DFT-LDA gives a neutral Al-site vacancy (V_Al) (site 1 of 5) in Al5 As5 In2 P2 (Cm, no. 8) (42-atom supercell, elemental reference states) a formation energy of 4.11 eV.
DFT (PBEsol) gives Ga1 Ir2 Ta1 (I4/mmm, no. 139) (remark: without LO-TO splitting) a highest zone-center phonon frequency of 206 cm-1.
hybrid DFT (HSE06) gives a substitutional Ta impurity at the U site (Ta_U) in Ag1 Ba3 S6 U1 (R3̄c, no. 167) (substituted fraction x = 1/4) a net spin moment of the cell of 3 μB and a largest spin moment on one atom of 1.113 μB.
DFT (PBEsol) predicts that a (010)-oriented slab of Ba1 Ga2 Si2 Sr2 (roughly 12 angstroms thick, using the ordered phase's crystallographic axes, outermost barium atoms replaced by sodium) has a work function of 3.23 eV.
HSE12 predicts that Mo2 Ni1 Rh1 (Pmmm, no. 47) has a density of states within about 0.4 eV of the Fermi level of 0.463 states/eV per atom.
rigid-ion Morse (force field) gives Fe2 Ge1 O5 (Cmcm, no. 63) a lowest optical phonon at the zone centre (negative if imaginary) of 99.56 cm⁻¹.
DD-RSH-CAM gives a neutral O-site vacancy (V_O) (3-fold site) in O6 Rb1 Sc1 Se2 (P6₃mc, no. 186) (40 atoms/cell) a computed widest gap near the Fermi level of 5.190 eV and a computed gap between filled and empty levels of 5.190 eV. Experiment gives undoped O6 Rb1 Sc1 Se2 (P63mc) an optical gap of 4.9 eV (298 K, UV-vis diffuse reflectance).
LDA+SOC predicts that a substitutional Ta impurity at the Nb site (Ta_Nb) (8-fold site) in Nb5 Se2 (I4/mmm, no. 139) (substituted fraction x = 1/25) has a density of states within about 0.4 eV of the Fermi level of 0.743 states/eV per atom.
PET-MAD-S 1.6 (machine-learned potential) predicts that Al1 Cl6 Fr2 Na1 (Fm3̄m, no. 225) has a longitudinal speed of sound in a polycrystal of 3.244 km/s, a transverse speed of sound in a polycrystal of 1.847 km/s and an elastic Debye temperature of 201.5 K.
DFT (r2SCAN) gives a substitutional Y impurity at the Sr site (Y_Sr) in Bi1 Cu1 Sr1 (P4/nmm, no. 129) (substituted fraction x = 1/8) a lattice constant a of 4.749 Å, a lattice constant c of 7.133 Å, a mean distance from the doped site to its 10 nearest neighbours of 3.228 Å and a change in volume per atom of -1.606 %.
r2SCAN+SOC predicts that a substitutional Cu impurity at the Pd site (Cu_Pd) in Ga1 Pd2 Rh1 Sc4 (R3̄m, no. 166) (substituted fraction x = 1/8) has a substitution energy of 1.15 eV.
r2SCAN+SOC gives C4 Mo3 Ta3 (P4mm, no. 99) a density of states within about 0.4 eV of the Fermi level of 0.498 states/eV per atom.
hybrid DFT (HSE06) gives a (101̄0)-oriented slab of Cu3 Mg1 Zn2 (thickness ~11 Å, Ag replacing the outermost Cu atoms) a computed band gap of 0.00 eV.
PET-OMAD-S (machine-learned potential) predicts that Nb4 W3 (Cm, no. 8) has a shear modulus (Hill average) of 60.82 GPa, a Young's modulus (Hill average) of 165.7 GPa, a Poisson's ratio (Hill average) of 0.362, a longitudinal speed of sound in a polycrystal of 4.635 km/s, a transverse speed of sound in a polycrystal of 2.153 km/s and an elastic Debye temperature of 282.5 K.
DFT (r2SCAN) predicts that Nb substituting for Zr (site 3 of 3) in Hf2Zr6CN7 (P-1) (1 in 12) has a density of states within about 0.4 eV of the Fermi level of 0.298 states/eV per atom.
hybrid DFT (HSE06) gives neutral Sc on the Fe site (Sc_Fe) in Fe3 Ir1 Sc2 (R3̄m, no. 166) (24 atoms/cell) a density of states within about 0.4 eV of the Fermi level of 0.347 states/eV per atom, a spin polarisation near the Fermi level of -11.13 %, a net spin moment of the cell of 23.54 μB and a largest spin moment on one atom of 3.061 μB.